Simulation summary

Formula & Symmetry & System & Functional & Remark & Result & measured \\
\hline
GaInCdSe₄ & I4̄ & Sn on the Ga site, 1 in 5 & LDA & doubtful: it includes the strain energy of another functional's geometry & substitution energy E_sub 1.47 eV & - \\
FeGeNi₄O₈ & F4̄3m & - & GGA-PBE & not the ground state & ρ 5.671 g cm⁻³; mean nearest-neighbour (NN) spacing 1.903 Å; cell length a 8.317 Å; avg. distance from Fe to its 4 NNs 1.891 Å; avg. distance from Ge to its 4 NNs 1.827 Å & - \\
Ag₃CuCl₄ & P4̄3m & Co on the Cu site, 1 in 4 & GGA-PBE & - & cell length a 5.898 Å; mean distance between the dopant and its 4 nearest neighbours 2.316 Å; ΔV_atom/V_atom 0.508 % & - \\
Sn₂HfSSe₅ & Cm & free-standing 2D crystal, 1 layer & PBE+D3(BJ) & - & energy of cleavage 0.36 J m⁻² & - \\
Pb2SeTe & P-1 & (001) surface, 14.5 Å film & LDA & - & electron affinity (EA) 3.66 eV & - \\
InS & Pnnm & - & GGA-PBE & doubtful & cell length a 4.824 Å & a = 4.451, b = 10.65, c = 3.946 Å (orthorhombic, single crystal, 275 K, single-crystal X-ray diffraction, on the paper's own axes) \\
cristobalite-like GeSe2 & I-42d & (110) surface, 8.1 Å film & GGA-PBE & doubtful: it includes the strain energy of another functional's geometry & γ_surf 0.41 J m⁻² & - \\
(101̄0) Al₃ScO₆ surface & P3̄m1 & 8.2 Å film & HSE & - & ionization potential 7.36 eV & - \\